Calculated properties

According to revTPSS, ordered Zr0.5Ti0.5Ge (Amm2) has an electronic density of states near the Fermi level (within about 0.2 eV) of 0.408 states/eV per atom.

According to LDA, Zr3BiN (Cmcm) has an electronic density of states near the Fermi level (within about 0.2 eV) of 0.657 states/eV per atom.

At the WC level, a sheet of ReSeTe shows an electronic density of states near the Fermi level (within about 0.2 eV) of 0.879 states/eV per atom.

At the PW91 level, Ti2TaVC4 (C2/m) (-4.5% biaxial strain in the (001) plane) shows an electronic density of states near the Fermi level (within about 0.2 eV) of 0.352 states/eV per atom.

At the PBEsol level, Sr2CoMoO6 (Fm-3m) (at 4.5 GPa) shows an electronic density of states near the Fermi level (within about 0.2 eV) of 0.405 states/eV per atom, a spin polarisation near the Fermi level of -92.94 % and a highest spin moment of any atom of 2.629 μ_B.

At the PBE level, NbW (Cmmm) (+1.5% uniaxial strain along [010]) shows an electronic density of states near the Fermi level (within about 0.2 eV) of 0.659 states/eV per atom, an average Fermi velocity of 7.192 10⁵ m/s, an energy relative to the unstrained structure of 1.746 meV/atom and a uniaxial normal stress (compression negative) of 2.239 GPa.

At the WC level, Nb3Au (Pm-3n) (-3% uniaxial strain along [111]) (remark: doubtful: the average over energy may be far from the value at the Fermi level itself, and can even change the other way) shows an electronic density of states near the Fermi level (within about 0.2 eV) of 1.419 states/eV per atom.

At the r2SCAN level, PbHgTe2 (R-3m) (at 2 GPa) shows an electronic density of states near the Fermi level (within about 0.2 eV) of 0.317 states/eV per atom and an average Fermi velocity of 6.652 10⁵ m/s.

According to PBE+D3(BJ), ordered InSb0.8As0.2 (R3m) (remark: doubtful) has an electronic density of states near the Fermi level (within about 0.2 eV) of 0.035 states/eV per atom.

According to LDA, NiAs-type TiAs (P63/mmc) (+1.6% biaxial strain in the (0001) plane) has an electronic density of states near the Fermi level (within about 0.2 eV) of 0.779 states/eV per atom, an average Fermi velocity of 2.981 10⁵ m/s, an energy relative to the unstrained structure of 4.131 meV/atom and an avg. in-plane stress (+ = tension) of 2.530 GPa.

At the rSCAN level, LuHgSn (F-43m) shows an electronic density of states near the Fermi level (within about 0.2 eV) of 0.593 states/eV per atom and an average Fermi velocity of 6.222 10⁵ m/s.

According to r2SCAN, Ge2Ga2Te5 (P-3m1) (on the lattice of Ge2Sb2Te5) (remark: doubtful) has an electronic density of states near the Fermi level (within about 0.2 eV) of 0.352 states/eV per atom.

According to rev-vdW-DF2, GeHfCSn (P3m1) has an electronic density of states near the Fermi level (within about 0.2 eV) of 0.571 states/eV per atom.

At the r2SCAN level, B2 AlNi shows an electronic density of states near the Fermi level (within about 0.2 eV) of 0.404 states/eV per atom and an average Fermi velocity of 7.485 10⁵ m/s.

At the r2SCAN level, ordered VS0.5Se1.5 (P3m1) (on the lattice of Nb2SSe3) shows an electronic density of states near the Fermi level (within about 0.2 eV) of 0.176 states/eV per atom, a spin polarisation near the Fermi level of 75.46 % and a highest spin moment of any atom of 1.087 μ_B.

According to WC, WC-type NbN (P-6m2) (+1.2% shear strain between [1-100] and [11-20]) has an electronic density of states near the Fermi level (within about 0.2 eV) of 0.124 states/eV per atom, an energy relative to the unstrained structure of 0.907 meV/atom and a stress in shear of 2.257 GPa.

According to PBEsol, TiVC (P3m1) has an electronic density of states near the Fermi level (within about 0.2 eV) of 1.150 states/eV per atom and an average Fermi velocity of 2.090 10⁵ m/s.

At the PBE level, Mn3Ge (Pm-3m) (on the lattice of Ni3Ge) shows an electronic density of states near the Fermi level (within about 0.2 eV) of 1.050 states/eV per atom, an average Fermi velocity of 1.958 10⁵ m/s, a spin polarisation near the Fermi level of 61.76 %, a highest spin moment of any atom of 1.683 μ_B, an intraband plasma frequency ω_p (isotropic average) of 3.528 eV and a ρ_0λ averaged over transport directions of 10.18 10⁻¹⁶ Ω m². In experiments on Mn3Ge (P63/mmc), the ordered moment is 2.5 μB (for Mn, roughly, at 100 K, by neutron diffraction, on a powder).

At the PBE level, CeAsO (P4/nmm) (remark: doubtful) shows an electronic density of states near the Fermi level (within about 0.2 eV) of 1.731 states/eV per atom.

According to r2SCAN, Au2Bi (Fd-3m) has an electronic density of states near the Fermi level (within about 0.2 eV) of 0.223 states/eV per atom.

According to r2SCAN, TlSe (P63/mmc) (+1% biaxial strain in the (0001) plane) has an electronic density of states near the Fermi level (within about 0.2 eV) of 0.519 states/eV per atom, an average Fermi velocity of 5.642 10⁵ m/s and an avg. in-plane stress (+ = tension) of 0.301 GPa.

At the PBE level, Sn2Si2Ge3C (Cm) (+3% biaxial strain in the (100) plane) shows an electronic density of states near the Fermi level (within about 0.2 eV) of 0.193 states/eV per atom, an energy relative to the unstrained structure of 16.95 meV/atom and an avg. in-plane stress (+ = tension) of 3.888 GPa.

At the PBE level, La2MoSbSe2 (P-4m2) (at 1 GPa) shows an electronic density of states near the Fermi level (within about 0.2 eV) of 0.798 states/eV per atom.

At the r2SCAN level, PtAgCuNi (Pmmm) (remark: doubtful: the average over energy may be far from the value at the Fermi level itself, and can even change the other way) shows an electronic density of states near the Fermi level (within about 0.2 eV) of 0.578 states/eV per atom.

According to PBE, AgCuAu2Sn2 (Immm) (-2% biaxial strain in the (010) plane) has an electronic density of states near the Fermi level (within about 0.2 eV) of 0.336 states/eV per atom and an avg. in-plane stress (+ = tension) of -2.217 GPa.

According to GFN1-xTB (tight binding), ordered Sn0.1Ge0.9 (Imm2) (+2.25% uniaxial strain along [100]) has an electronic density of states near the Fermi level (within about 0.2 eV) of 0.043 states/eV per atom, an energy relative to the unstrained structure of 3.086 meV/atom and a uniaxial normal stress (compression negative) of 1.565 GPa.

According to LDA, Re2Si (P63/mmc) has an electronic density of states near the Fermi level (within about 0.2 eV) of 0.959 states/eV per atom.

According to PBEsol, CoCuAl6 (P-6m2) has an electronic density of states near the Fermi level (within about 0.2 eV) of 0.370 states/eV per atom.

According to SCAN, ZrTiSiGe (Pm) has an electronic density of states near the Fermi level (within about 0.2 eV) of 0.257 states/eV per atom.

At the TPSS level, FeCo2NiB2 (Fmm2) (-3% biaxial strain in the (100) plane) shows an electronic density of states near the Fermi level (within about 0.2 eV) of 0.868 states/eV per atom, a spin polarisation near the Fermi level of -46.44 %, a highest spin moment of any atom of 1.932 μ_B, an energy relative to the unstrained structure of 20.46 meV/atom and an avg. in-plane stress (+ = tension) of -12.93 GPa.

According to revTPSS, PdNiSi2 (P21/m) has an electronic density of states near the Fermi level (within about 0.2 eV) of 0.344 states/eV per atom.

At the PBEsol level, Ta3SiC4 (P-43m) (+3% uniaxial strain along [001]) shows an electronic density of states near the Fermi level (within about 0.2 eV) of 0.551 states/eV per atom, an energy relative to the unstrained structure of 5.770 meV/atom and a uniaxial normal stress (compression negative) of 4.946 GPa.